Calculated properties

Y₂PBr₃ (P4/mmm, No. 123) by MACE-MPA-0 (machine-learned potential) -> compression modulus 50 GPa
CsRbPtI6 (F-43m) by PBEsol -> compression modulus 12 GPa
SnPb₃O₄ (I4mm, No. 107) by PBE+D3(BJ) -> compression modulus 33 GPa
NaLi₃Ge₈N₁₂ (Cm, No. 8) by PET-OMat-S (machine-learned potential) -> compression modulus 123 GPa
CaLa₃In₄ (I4mm, No. 107) by PET-OMat-S (machine-learned potential) -> compression modulus 43 GPa
Cd2SSe (P3m1) by PET-OMat-S+D3(BJ) (machine-learned potential) -> compression modulus 53 GPa
Sn₂GeSi (R3m, No. 160) by PET-OMAD-S (machine-learned potential) -> compression modulus 54 GPa
Co2PdNi (R-3m) by EAM (force field) -> compression modulus 164 GPa
CoIr (P4/mmm, No. 123) by LDA -> compression modulus 350 GPa
Y2Sc2InN5 (I4/mmm) by PET-MAD-S 1.6 (machine-learned potential) -> compression modulus 166 GPa
In₂AlGaP₄ (Cm, No. 8) by r²SCAN -> compression modulus 78 GPa
BaFeO₃ (Pm-3m, No. 221) by r²SCAN -> compression modulus 160 GPa [measured: bulk modulus = 120 GPa (powder X-ray diffraction in a diamond-anvil cell to 50 GPa)]
Hf₁₂CoAgBi₄ (P-62m, No. 189) by MACE-MPA-0 (machine-learned potential) -> compression modulus 112 GPa
Zn₄Si₃GeN₈ (P1, No. 1) by PET-MAD-S 1.6 (machine-learned potential) -> compression modulus 179 GPa
Mn₄Sb₃As (P-6m2, No. 187) by PET-OMat-S (machine-learned potential) -> compression modulus 59 GPa
AsPS₃ (P2₁/c, No. 14) by PET-OMat-S+D3(BJ) (machine-learned potential) -> compression modulus 20 GPa
Fe4Co2NiPd (Pmma) by EAM (force field) -> compression modulus 145 GPa
Zr₂Ti₂NbN₅ (Immm, No. 71) by PET-OMAD-S (machine-learned potential) -> compression modulus 258 GPa
AlBP₂ (P-4m2, No. 115) by revPBE+D3 -> compression modulus 113 GPa
ZrTiGeSi3 (C2) by PET-MAD-S 1.6 (machine-learned potential) -> compression modulus 117 GPa
CuAlAsI (I2₁2₁2₁, No. 24) by PBE -> compression modulus 37 GPa
fcc actinium by r²SCAN -> compression modulus 22 GPa
In₅AlAs₆ (Pmm2, No. 25) by PET-OMat-S (machine-learned potential) -> compression modulus 51 GPa
V₂RuCoSi₂ (Pmn2₁, No. 31) by MACE-MPA-0 (machine-learned potential) -> compression modulus 196 GPa
TiIrSi₂ (Pmn2₁, No. 31) by PET-OMat-S (machine-learned potential) -> compression modulus 174 GPa
TiSiC₂ (R3m, No. 160) by MACE-MPA-0 (machine-learned potential) -> compression modulus 158 GPa
Zr₃SnO₈ (R-3, No. 148) by PBEsol -> compression modulus 234 GPa
Ge₇C (P-43m, No. 215) by PBE -> compression modulus 72 GPa
InSc2AlO6 (R3) by SevenNet-l3i5 (machine-learned potential) -> compression modulus 172 GPa
MgCdZn₂O₄ (Cm, No. 8) by MACE-MPA-0 (machine-learned potential) -> compression modulus 106 GPa
W3Ge2Si4 (Fmm2) by PET-OMAD-S (machine-learned potential) -> compression modulus 205 GPa
Ti₂CSi (Pmn2₁, No. 31) by PET-OMat-S (machine-learned potential) -> compression modulus 160 GPa